First-principles data

HSE06@PBE gives Mg3Zn2S5 in Immm a theoretical electronic band gap of 2.3 eV. GGA-PBE gives Li4NCl in R-3m a conduction-band effective mass of 0.40 m₀. MACE-MPA-0 (machine-learned potential) predicts that Ti3NbO8 in C2/m (-2.4% uniaxial strain along [100]) has an atomic volume of 11 Å³ per atom. MACE-MPA-0 (machine-learned potential) predicts that MnCo3PbGa3 in R3 (remark: doubtful: it relaxed to a cell whose proportions differ from the given one's by over 8%; without LO-TO splitting) has a maximum zone-center phonon frequency (no LO-TO splitting) of 250 cm^-1. GGA-PBEsol gives Cr2Li2CS in P4mm a theoretical density of 3.831 g/cm^3, a mean nearest-neighbour distance of 2.163 Å, a cell length a of 3.510 Å, a c lattice constant of 5.698 Å and an average Cr-site bond length (4 nearest neighbors) of 2.129 Å. GGA-PBE gives ZrSn2GeO8 in Cmm2 a theoretical electronic band gap of 1.6 eV. r²SCAN predicts that AlB2-type YB2 in P6/mmm has a θD^el of 795.3 K. LDA predicts that FeSc3C4 in Immm has an atomic volume of 11 Å³ per atom. Experiment gives it a volume of 11.16 Å³/atom (293 K, diffraction). WC gives AgRbO in I4/mmm (-1.5% biaxial strain in the (100) plane) an atomic volume of 23 Å³ per atom. In the lab, unstrained AgRbO (I4/mmm) shows a volume of 23.74 Å³/atom (diffraction). PBE+D3(BJ) predicts that Sb2SSeI2 in P21/m (-0.8% uniaxial strain along [001]) (remark: doubtful) has a directionally averaged hole effective mass (harmonic mean) of 0.683 m₀. HSE06@PBE gives MoWS2Se2 in P3m1 (+1% biaxial strain in the (0001) plane) (remark: doubtful: the k-points may have missed a band edge, or a crossing of bands) a theoretical electronic band gap of 1.2 eV. Experimentally, MoWS2Se2 (alloy, P63/mmc) has an optical gap of 1.74 eV (nanostructure, UV-Vis absorbance). revPBE predicts that AlScO3 in R32 (remark: doubtful: it includes the strain energy of another functional's geometry) has a formation energy of -3.1 eV atom⁻¹. GFN1-xTB (tight binding) predicts that 4H-Ag in P63/mmc (started as P63/mmc) has a bulk modulus K of 112 GPa. In the lab, Ag (fcc, Fm-3m) shows a bulk modulus of 104 GPa (293 K, adiabatic). MACE-MPA-0+D3(BJ) (machine-learned potential) gives In3P2As in P63mc an isotropic aggregate VS of 2.247 km/s and a θD^el of 250.7 K. MS2 predicts that a two-dimensional structure of ordered MoSe1.75S0.25 (remark: doubtful) has an electron affinity (EA) of 3.9 eV. GGA-PBE predicts that Mg2NaKAs2 in P4mm (remark: doubtful) has a directionally averaged hole effective mass (harmonic mean) of 0.293 m₀. GLLB-SC predicts that SnNa4O3 in Cc has a conduction-band effective mass of 1.39 m₀. GGA-PBEsol predicts that SnNiCu2 in Amm2 (-1% biaxial strain in the (001) plane) has a cell length a of 4.210 Å, a lattice constant b of 5.376 Å, a c lattice constant of 9.321 Å, a theoretical density of 9.588 g/cm^3, a mean nearest-neighbour distance of 2.561 Å and a shortest bond length from Sn to its first coordination sphere of 2.619 Å. r2SCAN+D4 gives BiSe in P21/c (remark: doubtful: it relaxed to a cell whose proportions differ from the given one's by over 8%) a DOS near EF (about ±0.2 eV) of 0.094 states/eV per atom and a total energy with respect to the P-3m1 structure of 132.9 meV/atom. HSE06@PBE gives SnMg2SiN4 in I-4 (+1.5% uniaxial strain along [100], other dimensions held) a theoretical direct gap Eg,dir of 3.710 eV. MACE-MPA-0 (machine-learned potential) gives Bi3Ba4NaO in I4/mcm (+2% uniaxial strain along [001]) an atomic volume of 37 Å³ per atom. r²SCAN predicts that NbTaO5 in Cm (-0.75% biaxial strain in the (001) plane) has a longest Ta bond length in the first coordination shell of 2.096 Å and a strain perpendicular to the (001) plane of 1.336 %. GGA-PBE gives CsLaNb2O7 in P4/mmm (-1% uniaxial strain along [100]) a directionally averaged hole effective mass (harmonic mean) of 1.524 m₀, a total energy per atom referenced to zero strain of 1.094 meV/atom and a longitudinal stress in uniaxial tension (+) or compression (−) of -2.000 GPa. r²SCAN predicts that WZrO5 in Pm has an atomic volume of 14 Å³ per atom. SevenNet-l3i5 (machine-learned potential) predicts that Co3Ru3MoNb in Pm (remark: without LO-TO splitting) has a maximum zone-center phonon frequency (no LO-TO splitting) of 243 cm^-1. r²SCAN gives orthorhombic TiCaO3 in Pnma (-1% biaxial strain in the (001) plane) a conduction-band effective mass of 0.79 m₀. GGA-PBEsol gives a two-dimensional structure of MoW2Se6 a theoretical direct gap Eg,dir of 1.610 eV. GGA-PBE predicts that Ba2HgZnO4 in P4/mmm (-1% biaxial strain in the (001) plane) has a cell length a of 4.008 Å, a c lattice constant of 9.475 Å, a theoretical density of 6.596 g/cm^3, a mean nearest-neighbour distance of 2.188 Å, a shortest bond length from Hg to its first coordination sphere of 2.014 Å and a longest Hg bond length in the first coordination shell of 2.014 Å. rev-vdW-DF2 gives GeGa4Te7 in P-3m1 (remark: doubtful) a cell length a of 4.133 Å and a c lattice constant of 21.59 Å. GGA-PBEsol predicts that Cs2PbSnBr6 in P4/m has a theoretical density of 4.616 g/cm^3, a mean nearest-neighbour distance of 3.073 Å, a cell length a of 8.071 Å, a c lattice constant of 5.915 Å and an average Br-site bond length (2 nearest neighbors) of 2.941 Å. PET-OMat-S (machine-learned potential) predicts that Ga2ReHf6 in P-62m (remark: without LO-TO splitting) has a maximum zone-center phonon frequency (no LO-TO splitting) of 187 cm^-1. GGA-PBEsol predicts that ScSb5O12 in R-3m has a theoretical density of 5.910 g/cm^3, a mean nearest-neighbour distance of 2.008 Å, a cell length a of 7.284 Å, a c lattice constant of 15.52 Å and an average Sc-site bond length (12 nearest neighbors) of 2.555 Å.